{"formula": "monoclinic hafnium(IV) oxide", "sg": "P2_1/c, monoclinic", "case": "(010) face, film thickness 7.7 Å", "xc": "HSE06@PBE", "ionization energy [eV]": 4.9}
{"formula": "tungsten(IV) sulfide (WS2)", "sg": "P6_3/mmc, hexagonal", "case": "sheet, 1 monolayer", "xc": "DFT (r2SCAN)", "ionization energy [eV]": 5.9, "measured": "WS2 (R3m): ionisation energy 5.74 eV (film, 1 layer)"}
{"formula": "InGa2AsSb2", "sg": "P3m1", "case": "(11-20) surface, 8.6 Å film", "xc": "DFT (PBEsol)", "ionization energy [eV]": 4.7}
{"formula": "SiGe5C6", "sg": "P31m", "case": "(10-10) surface, 14.3 Å film", "xc": "rVV10", "ionization energy [eV]": 4.6}
{"formula": "orthorhombic tridymite (SiO2)", "sg": "C2221", "case": "(110) surface, 4.4 Å film", "xc": "HSE06@PBE", "ionization energy [eV]": 9.7, "measured": "SiO2 (amorphous): ionisation energy 9.4 eV"}
{"formula": "W2S3Se", "sg": "Pmc21", "case": "sheet, 2 layers", "xc": "PBE+D3(BJ)", "remark": "doubtful", "ionization energy [eV]": 5.5}
{"formula": "tetragonal perovskite strontium hafnium oxide", "case": "(100) face, film thickness 8.6 Å", "xc": "DFT (PBEsol)", "ionization energy [eV]": 6.0}
{"formula": "ordered Ga0.5Al0.5P", "sg": "P3m1, trigonal", "case": "(11-20) face, film thickness 7.8 Å", "xc": "DFT (PBEsol)", "ionization energy [eV]": 5.7}